Simulation summary

When AgBiO2 (P4mm) is calculated with r²SCAN, the calculated lowest direct band-gap energy E_dir is 0.979 eV.

When NbVW2Ge4Si4 (Pmmm, #47) (+2.25% shear strain between [010] and [100]) is calculated with GGA-PBEsol, the average DOS within approximately ±0.4 eV of the Fermi level is 0.318 states/eV per atom.

We ran LDA on Co2Ni3Si10 (C2/m, #12) (+2% biaxial strain in the (001) plane) and found that its calculated energy band gap is 0.00 eV.

When Sc2GaAlO6 (Cm, #8) (at 7.5 GPa) is calculated with GLLB-SC (remark: doubtful), the directional harmonic mean hole mass ⟨1/m_h*⟩⁻¹ is 7.777 m0.

We ran GGA-PBEsol on hexagonal tungsten monocarbide (P-6m2, #187) and found that its average DOS within approximately ±0.2 eV of the Fermi level is 0.146 states/eV per atom.

We ran MACE-MPA-0 (machine-learned potential) on cubic BaZrO3 (Pm-3m) (+4.5% biaxial strain in the (001) plane) and found that its mean atomic volume is 16.5 Å^3/atom. Measurements on unstrained BaZrO3 (Pm-3m) find a volume of 14.73 Å³/atom (diffraction).

We ran r²SCAN on elemental selenium (Pm-3m, #221) and found that its mean atomic volume is 22.2 Å^3/atom. Experiment gives Se (P21/c) a volume of 28.47 Å³/atom (173 K, diffraction).

When Zr5C2N3 (R-3m) (+1.5% biaxial strain in the (0001) plane) is calculated with GGA-PBEsol, the mean atomic volume is 12.4 Å^3/atom.

When simple cubic germanium is calculated with LDA, the mean atomic volume is 18.5 Å^3/atom. In the lab, Ge (Fd-3m) shows a volume of 22.64 Å³/atom (298 K, diffraction).

When cubic strontium titanium trioxide is calculated with GGA-PBEsol, the arithmetic mean of the Voigt and Reuss shear moduli is 117.4 GPa, the Young's modulus (Voigt–Reuss–Hill average) is 290.6 GPa, the elastic modulus C11 is 348.6 GPa, the elastic modulus C12 is 103.3 GPa and the elastic modulus C44 is 114.0 GPa. Measurements on it find a shear modulus of 115 GPa, a Young's modulus of 285 GPa, a C11 of 315 GPa (cubic perovskite, single crystal, 300 K, resonant ultrasound spectroscopy), a C12 of 103 GPa (cubic perovskite, 298 K) and a C44 of 123.6 GPa (cubic, single crystal).

We ran PBE+D3 on Al4TeSe2S (P3m1) (+2.25% shear strain between [1-100] and [0001]) and found that its calculated energy band gap is 0.60 eV.

We ran WC on a two-dimensional structure of tin(II) oxide (-1.6% biaxial strain in its plane) and found that its calculated energy band gap is 2.36 eV.

When ZnGa6SiN8 (Pm) (at 9 GPa) is calculated with GFN1-xTB (tight binding), the mean atomic volume is 11.8 Å^3/atom.

When InAlCdO4 (R3m, #160) is calculated with GGA-PBEsol, the arithmetic mean of the Voigt and Reuss shear moduli is 38.48 GPa, the Young's modulus (Voigt–Reuss–Hill average) is 107.0 GPa, the elastic modulus C11 is 217.4 GPa, the elastic modulus C12 is 121.8 GPa and the elastic modulus C13 is 127.2 GPa.

When Mn2PtPd3Ni6 (Pmm2, #25) is calculated with LAK, the net spin moment is 1.15 μ_B/atom.

We ran PET-OMat-S (machine-learned potential) on WTa3 (P4/mmm, #123) and found that its mean atomic volume is 17.6 Å^3/atom.

When Si4C3Ge (Cm, #8) is calculated with GGA-PBEsol, the average DOS within approximately ±0.2 eV of the Fermi level is 0.147 states/eV per atom.

When Fe4C2AsCl (P-6m2, #187) is calculated with SevenNet-0 (machine-learned potential), the softest optical mode frequency at q = 0 (negative if unstable) is -155.5 cm-1.

We ran RPBE on PdNiGe2 (Pmc21) and found that its average DOS within approximately ±0.2 eV of the Fermi level is 0.287 states/eV per atom.

When HfSnSi2O8 (I-4m2, #119) (-0.5% biaxial strain in the (001) plane) is calculated with GGA-PBEsol, the calculated lowest direct band-gap energy E_dir is 2.932 eV.

We ran GGA-PBEsol on T2-MgAl2C2 (P-3m1, #164) (-1.2% biaxial strain in the (0001) plane) and found that its a-axis lattice constant is 3.335 angstrom, its unit cell dimension c is 5.800 angstrom, its mass per unit volume is 3.040 g/cm^3, its mean nearest-neighbor separation is 2.081 angstrom, its min. Mg–1NN distance is 2.474 angstrom and its d_max from Mg to its first coordination shell is 2.797 angstrom. Measurements on unstrained MgAl2C2 (P-3m1) find a = 3.377, c = 5.817 Å (298 K, diffraction).

We ran LDA on YScGa2O6 (P21/c) (-2% biaxial strain in the (001) plane) and found that its directional harmonic mean hole mass ⟨1/m_h*⟩⁻¹ is 1.163 m0.

We ran GGA-PBE on lead scandium tantalum oxide (P4/mmm, #123) (remark: doubtful) and found that its directional harmonic mean hole mass ⟨1/m_h*⟩⁻¹ is 0.514 m0.

We ran PBE+U on Pb3HfTi2O9 (P4/mmm, #123) and found that its softest optical mode frequency at q = 0 (negative if unstable) is -161.5 cm-1.

We ran r²SCAN on AgInSn2 (P-6m2) (-3% uniaxial strain along [11-20]) and found that its a-axis lattice constant is 4.509 angstrom, its unit cell dimension c is 12.13 angstrom, its mass per unit volume is 7.352 g/cm^3, its mean nearest-neighbor separation is 2.903 angstrom, its min. In–1NN distance is 2.984 angstrom and its d_max from In to its first coordination shell is 3.355 angstrom.

When GeSi5 (I-4m2) (-1.5% biaxial strain in the (001) plane) is calculated with GGA-PBE, the strain perpendicular to the (001) plane is 1.106 %.

When TeMoO6 (P4/mmm) (at 4.5 GPa) is calculated with rev-vdW-DF2, the mean atomic volume is 13.9 Å^3/atom.

When ScBSb2 (Amm2, #38) is calculated with TPSS, the average DOS within approximately ±0.4 eV of the Fermi level is 0.491 states/eV per atom.

We ran GGA-PBEsol on PtCu3Al4 (P4/mmm, #123) (-1.5% biaxial strain in the (001) plane) and found that its a-axis lattice constant is 3.046 angstrom, its unit cell dimension c is 11.50 angstrom, its mass per unit volume is 7.680 g/cm^3, its mean nearest-neighbor separation is 2.577 angstrom, its min. Pt–1NN distance is 2.627 angstrom and its d_max from Pt to its first coordination shell is 3.046 angstrom.

We ran GGA-PBE on Al2PAs (R3m) and found that its directional harmonic mean hole mass ⟨1/m_h*⟩⁻¹ is 0.304 m0, its arithmetic mean of the Voigt and Reuss shear moduli is 43.27 GPa, its Young's modulus (Voigt–Reuss–Hill average) is 108.8 GPa, its elastic modulus C11 is 140.3 GPa and its elastic modulus C12 is 46.06 GPa.

We ran rev-vdW-DF2 on H12CuSnN2O6 (P-1) and found that its largest atomic spin magnetic moment is 0.577 μB.

When Fe2CoAu (P4/mmm, #123) (-3% biaxial strain in the (110) plane) is calculated with GGA-PBE, the a-axis lattice constant is 3.070 angstrom, the mass per unit volume is 11.90 g/cm^3, the mean nearest-neighbor separation is 2.437 angstrom, the min. Au–1NN distance is 2.620 angstrom, the d_max from Au to its first coordination shell is 3.070 angstrom and the strain perpendicular to the (110) plane is 2.152 %.